Q: What does PBEsol give for Ni₃Sb [P6₃/mmc]?
A: The phonon-limited resistivity at 300 K along the best direction is 10.36 μΩ cm, the ratio of the highest to the lowest resistivity by direction is 2.48, the phonon-limited resistivity at 77 K by Ziman's formula is 2.69 μΩ cm, the rise of the phonon-limited resistivity with temperature at 300 K is 0.36 % per K, the Drude lifetime of the electrons at 300 K is 14.9 fs and the plasma energy in PBEsol is 4.37 eV.

Task: estimate the r2SCAN result for wurtzite-stannite copper cadmium germanium sulfide [Pmn2₁].
Answer: energy of formation -0.52 eV/atom

Task: estimate the HSE06 result for Cs₃Ge₃BrCl₈ [Amm2].
Answer: calculated band gap 1.79 eV

Task: estimate the r2SCAN result for GaSi₃P [Pmn2₁].
Answer: energy above competing phases 15 meV/atom and cohesive energy 4.24 eV/atom

Task: estimate the r2SCAN result for Ti₂Nb₁₂Cu [I4/mmm].
Answer: volume 17.4 Å³/atom

Q: What does r2SCAN give for KVW3O12 [P1]?
A: The density is 5.21 g/cm³, the energy above competing phases is 19 meV/atom and the cohesive energy is 6.10 eV/atom.

Task: estimate the PBEsol result for NaBaPt₂P₂ [P6̄m2].
Answer: density 7.90 g/cm³ and states at Fermi level 0.78 per eV per atom

Q: What does r²SCAN+rVV10 give for tetragonal CsAuBr₃ perovskite?
A: The density is 5.69 g/cm³, the energy above competing phases is -47 meV/atom and the cohesive energy is 2.83 eV/atom.

Task: estimate the HSE06 result for YSn4O(PO4)3 [P63].
Answer: calculated least direct gap 4.38 eV

Q: What does G0W0 with the Bethe-Salpeter equation (from r²SCAN) give for K₂HfAs₂O₆ [R3̄m]?
A: The energy of the lowest direct exciton by G0W0 and the Bethe-Salpeter equation is 5.44 eV and the calculated binding energy of the exciton that the optical gap counts is 0.89 eV.

Task: estimate the r2SCAN result for LaNi₃Rh₂ [Cmmm].
Answer: density 9.45 g/cm³, energy above competing phases 36 meV/atom, cohesive energy 5.12 eV/atom and states at Fermi level 1.00 per eV per atom

Q: What does r2SCAN give for UNpCo₂ [P2₁3]?
A: The Fermi velocity is 1.34 10⁵ m/s.

Q: What does r²SCAN's bands with HSE06's correction to the gap (with spin-orbit coupling) give for TlInSe2 [P63/mmc] (temperature: 600, carriers: electrons, doping: 19)?
A: The calculated band gap with spin-orbit coupling is 0.79 eV.
Experiment gives TlInSe2 (I4/mcm) a band gap of 1.18 eV (300 K, optical absorption edge).

Task: estimate the r2SCAN result for CoNiBe₂ [Fm3̄m].
Answer: density 6.60 g/cm³, energy above competing phases -4 meV/atom, cohesive energy 4.60 eV/atom and states at Fermi level 0.33 per eV per atom

Q: What does r²SCAN+rVV10 give for TlSr₂AsTe₄ [Cm]?
A: The net moment is 0.00 μB/atom.

Task: estimate the r²SCAN+rVV10, from the optical spectrum result for BaRh2P2 [I4/mmm] (wavelength: 633, thickness: 10).
Answer: plasma energy of the free electrons 4.26 eV

Q: What does r²SCAN+rVV10 give for K₂Sn₂O₃ [I2₁3]?
A: The density-of-states mass of the electrons is 2.46 mₑ, the electron mass in the lightest direction is 0.91 mₑ, the electron mass in the heaviest direction is 0.91 mₑ, the electrons' distance to the next band at their edge is 0.22 eV, the density-of-states mass of the holes is 0.24 mₑ and the hole mass in the lightest direction is 0.25 mₑ.

Q: What does r²SCAN+rVV10 give for Sr₂AsI [R3̄m]?
A: The volume is 35.4 Å³/atom.

Task: estimate the r²SCAN+rVV10 result for Cs₂BiSb [P2₁2₁2₁].
Answer: field gradient Vzz at Sb -42.37 10²¹ V/m², asymmetry η of the gradient at Sb 0.49 and frequency of ¹²¹Sb's highest NQR line 159.93 MHz

Task: estimate the HSE06+D3 result for Ge(NH₃)F₂ [Cm].
Answer: energy of formation -1.17 eV/atom

Task: estimate the r²SCAN, averaged at 300 K result for AlSnSbO₆ [P312].
Answer: mean hole mass 4.03 mₑ

Q: What does r2SCAN give for LiCoF₄ [Cmmm]?
A: The largest atomic moment is 3.04 μB, the magnetisation is 0.00 T and the lead of parallel spins over the best other order is -4 meV per magnetic atom.
In the lab, LiCoF4 (P21/c) shows an ordered moment of 3.62 μB (for Co, 2 K, neutron powder diffraction).

Task: estimate the HSE06 result for TlNi2S3 [R-3m].
Answer: calculated least direct gap 1.34 eV

Q: What does r2SCAN give for CsYMgTe₃ [Cmcm]?
A: The volume is 38.4 Å³/atom.

Task: estimate the PBEsol result for CaPt2Si2 [I4/mmm].
Answer: density 9.42 g/cm³ and states at Fermi level 0.51 per eV per atom

Q: What does r2SCAN give for LiInSe2 [R-3m]?
A: The volume is 21.7 Å³/atom.

Task: estimate the r2SCAN result for Rh₂AlGe₂ [P3̄m1].
Answer: energy of formation -0.56 eV/atom

Q: What does r2SCAN give for KCO [I4/mmm]?
A: The calculated Kane energy of the transition across the least direct gap is 0.20 eV.

Q: What does r2SCAN give for Si₃P₂ [C2/m]?
A: The density is 2.22 g/cm³, the energy above competing phases is 36 meV/atom and the cohesive energy is 4.26 eV/atom.

Task: estimate the r2SCAN result for YB₂C [R3̄m].
Answer: energy of formation -0.56 eV/atom

Q: What does HSE06 give for rutile-type magnesium hydride?
A: The calculated least direct gap is 5.80 eV.

Task: estimate the r2SCAN result for Ba3In2WO9 [P-3m1].
Answer: energy of formation -2.61 eV/atom